First-principles data

Within DFT-PBEsol, AuCu5Sn4Bi2 [Cm] (-1.5% biaxial strain in the (001) plane) (remark: doubtful) is found to have a total energy per atom referenced to zero strain of 4.746 meV atom⁻¹.

Within PW91, NaBiS2 [R-3m] (+1.6% biaxial strain in the (0001) plane) is found to have a CBM effective mass of 0.25 m_0.

Within GLLB-SC, orthorhombic Hf2ScKO6 [Amm2] (at 10 GPa) is found to have a theoretical direct gap Eg,dir of 6.822 eV.

Within DFT-PBEsol, cubic Zr4CN3 [Pm-3m] is found to have a cell volume per atom of 12.0 Å3/atom.

ilmenite CdSnO3 [R-3] (+3% biaxial strain in the (11-20) plane) was studied in PET-MAD-S 1.6 (machine-learned potential), where its total energy per atom referenced to zero strain equals 14.90 meV atom⁻¹ and its average of the two in-plane principal stresses (tension taken as positive) equals 5.919 GPa.

Within rev-vdW-DF2, monoclinic Ge8SSe7 [Cm] (-2.25% uniaxial strain along [010], other dimensions held) is found to have a CBM effective mass of 0.23 m_0.

Within DFT-PBEsol, orthorhombic CrNa2O2 [Immm] is found to have a theoretical bandgap of 0.00 eV.

MnPtAs [P42/mmc] was studied in DFT-r2SCAN, where its volumetric mass density equals 9.861 g/cm³, its nearest-neighbor distance averaged over all atoms equals 2.617 Å, its lattice parameter a equals 4.107 Å, its cell length c equals 6.488 Å and its average As-site bond length (10 nearest neighbors) equals 2.857 Å.

Within DFT-r2SCAN, monoclinic TiCrCN [Pm] (remark: doubtful: two programs disagree under PBEsol) is found to have a D(E) averaged from about 0.4 eV below to about 0.4 eV above EF of 0.171 states/eV per atom.

monoclinic SnHf5N6 [C2/m] (+2.4% biaxial strain in the (010) plane, other dimensions held) was studied in vdW-DF-cx, where its D(E) averaged from about 0.4 eV below to about 0.4 eV above EF equals 0.285 states/eV per atom.

BN [P-6m2] (+1% uniaxial strain along [11-20]) was studied in LDA (VWN), where its theoretical direct gap Eg,dir equals 4.238 eV. In the lab, BN (hexagonal (layered), P63/mmc) shows a smallest direct gap of 6.42 eV (film, 300 K, photocurrent excitation spectroscopy).

Within PBE+D3(BJ), tetragonal Al4PAs3 [I-42m] is found to have a lowest zone-center optical phonon frequency (negative if imaginary) of 101.5 1/cm.

rhombohedral Ag4NaSb2 [R-3m] was studied in DFT-r2SCAN, where its E_f equals -0.12 eV atom⁻¹.

D019 Fe3Sn [P63/mmc] (spins ferromagnetic) was studied in DFT (LDA), where its D(E) averaged from about 0.2 eV below to about 0.2 eV above EF equals 0.676 states/eV per atom, its spin polarisation near the Fermi level equals -6.17 % and its max. atomic spin moment ms equals 2.293 μB. As measured, Fe3Sn (D0_19, P63/mmc) has an ordered moment of 2.27 μB (for Fe, 77 K).

rhombohedral AlBiO3 [R-3c] was studied in PBE+D3, where its CBM effective mass equals 0.47 m_0.

monoclinic BiHgO2 [C2/m] was studied in PBE+D3(BJ), where its theoretical direct gap Eg,dir equals 1.159 eV.

Within DFT-r2SCAN, CaGe [Cmcm] is found to have a D(E) averaged from about 0.2 eV below to about 0.2 eV above EF of 0.367 states/eV per atom and an average Fermi velocity of 4.411 10⁵ m/s.

Within Stillinger-Weber (force field), rhombohedral Cd5SeTe4 [R3m] is found to have a cell volume per atom of 32.7 Å3/atom.

Ti2Pt2SSe7 [P3m1] was studied in PW91 (remark: doubtful: it includes the strain energy of another functional's geometry), where its E_f equals -0.72 eV atom⁻¹.

An isolated sheet of GaTe (gallium(II) telluride) was studied in DFT-PBEsol, where its EA equals 3.82 eV.

ZrVP [Pnma] (-1% biaxial strain in the (100) plane) was studied in SevenNet-l3i5 (machine-learned potential), where its total energy per atom referenced to zero strain equals 2.542 meV atom⁻¹ and its average of the two in-plane principal stresses (tension taken as positive) equals -2.660 GPa.

orthorhombic Sn2NbSc [Pmn2_1] was studied in DFT-PBE, where its volumetric mass density equals 7.070 g/cm³, its nearest-neighbor distance averaged over all atoms equals 2.839 Å, its lattice parameter a equals 4.200 Å, its b-axis length equals 7.465 Å, its cell length c equals 5.623 Å and its average Sn-site bond length (9 nearest neighbors) equals 2.971 Å.

Within DFT-r2SCAN, hexagonal CuO (copper(II) oxide) [P6_3/mmc] (remark: doubtful) is found to have a D(E) averaged from about 0.4 eV below to about 0.4 eV above EF of 0.844 states/eV per atom.

Within DFT-PBE, trigonal Cd2SrSb2 [P-3m1] (on the lattice of BaCd2Sb2) is found to have a theoretical bandgap of 0.00 eV.

orthorhombic Si3Ge5 [Pmm2] (-1.5% biaxial strain in the (100) plane) was studied in DFT-PBEsol, where its total energy per atom referenced to zero strain equals 5.567 meV atom⁻¹ and its average of the two in-plane principal stresses (tension taken as positive) equals -2.730 GPa.

trigonal InAuTl2Cl6 [P-3m1] was studied in MACE-MPA-0 (machine-learned potential), where its lowest zone-center optical phonon frequency (negative if imaginary) equals -73.10 1/cm.

gamma-titanium monohydride [P4_2/mmc] was studied in DFT-PBE, where its lattice parameter a equals 2.949 Å, its cell length c equals 4.597 Å, its volumetric mass density equals 4.061 g/cm³, its nearest-neighbor distance averaged over all atoms equals 1.869 Å, its minimum distance from Ti to its nearest neighbors equals 1.869 Å and its distance from titanium to the furthest atom in its first coordination sphere equals 1.869 Å.

RuPdZnPb [P4mm] (-0.8% biaxial strain in the (001) plane) was studied in DFT-PBEsol, where its lowest zone-center optical phonon frequency (negative if imaginary) equals 88.19 1/cm.

defect pyrochlore silver tantalate was studied in DFT-HSE06, where its theoretical direct gap Eg,dir equals 3.174 eV.

Within SevenNet-0+D3(BJ) (machine-learned potential), monoclinic AlIn2ScO6 [Cm] (+1% biaxial strain in the (010) plane) is found to have a cell volume per atom of 12.2 Å3/atom.

Within PET-MAD-S 1.6 (machine-learned potential), half-Heusler CuMgSb [F-43m] (+1.5% biaxial strain in the (001) plane) is found to have a lowest zone-center optical phonon frequency (negative if imaginary) of 155.3 1/cm.

Within DFT-PBEsol, monoclinic Al3PAsSb [Cm] is found to have a minimum distance from As to its nearest neighbors of 2.462 Å and a distance from arsenic to the furthest atom in its first coordination sphere of 2.475 Å.